DFT results

[r2SCAN+rVV10] AgLa₂NaSe₄ (space group P2/m, No. 10): volume = 26.7 Å³ per atom
[r2SCAN+rVV10] C6H9ClN2O6P2 (space group P-1): volume = 10.0 Å³ per atom [observed: volume = 10.31 Å³/atom (100 K, diffraction)]
[r²SCAN] RbRuIrAs2 (space group I-4m2): volume = 22.9 Å³ per atom
[r2SCAN+rVV10] C₁₄H₆CoKN₂O₈ (space group I4₁/a, No. 88): volume = 10.3 Å³ per atom
[r²SCAN] Al₃Ni₇La₂ (space group P2/m, No. 10): volume = 15.2 Å³ per atom
[r²SCAN] Be₂TlF₅ (space group C2/c, No. 15): volume = 14.3 Å³ per atom [observed: Be2TlF5 (P2/c): volume = 14.79 Å³/atom (diffraction)]
[r²SCAN] BiRuO4 (space group P21/c): volume = 12.6 Å³ per atom
[r²SCAN] AlZn₂Pd₅ (space group I4/mmm, No. 139): volume = 14.2 Å³ per atom
[r2SCAN+rVV10] Y₂TbRb₃Te₆ (space group C2/m, No. 12): volume = 36.8 Å³ per atom
[r²SCAN] Zr6AuAl (space group P4/mmm): volume = 20.9 Å³ per atom
[r²SCAN] Zn₆RuCa₂ (space group P-3m1, No. 164): volume = 17.9 Å³ per atom
[r²SCAN] Rh₂Eu₃H₁₂ (space group P-3m1, No. 164): volume = 11.0 Å³ per atom
[r2SCAN+rVV10] C₂₀H₁₂N₂O₄Pb (space group P-1, No. 2): volume = 10.6 Å³ per atom
[r²SCAN] Er₃Si₃O₁₀F (space group P2₁/c, No. 14): volume = 12.1 Å³ per atom [observed: volume = 12.17 Å³/atom (diffraction)]
[r2SCAN+rVV10] C₁₃H₁₆N₂O₂ (space group Cc, No. 9): volume = 8.6 Å³ per atom
[r2SCAN+rVV10] Rb3La2YTe6 (space group C2/m): volume = 39.2 Å³ per atom
[r²SCAN] InCu₂Ti₂ (space group P4/mbm, No. 127): volume = 15.6 Å³ per atom
[r²SCAN] Rh₃Lu₅ (space group P6₃/mcm, No. 193): volume = 21.5 Å³ per atom
[r²SCAN] ZnAuCa₂ (space group P2₁/m, No. 11): volume = 25.7 Å³ per atom
[r2SCAN+rVV10] C₂₈H₄₀N₂ (space group P-1, No. 2): volume = 8.4 Å³ per atom
[r²SCAN] Sc4InGaC2 (space group P-6m2): volume = 17.9 Å³ per atom
[r²SCAN] Zn₁₅Au₂Hf₂ (space group R-3m, No. 166): volume = 14.9 Å³ per atom
[r2SCAN+rVV10] PaHTe₂ (space group R3m, No. 160): volume = 25.4 Å³ per atom
[r²SCAN] Sc2RhGe2 (space group C2/m): volume = 17.9 Å³ per atom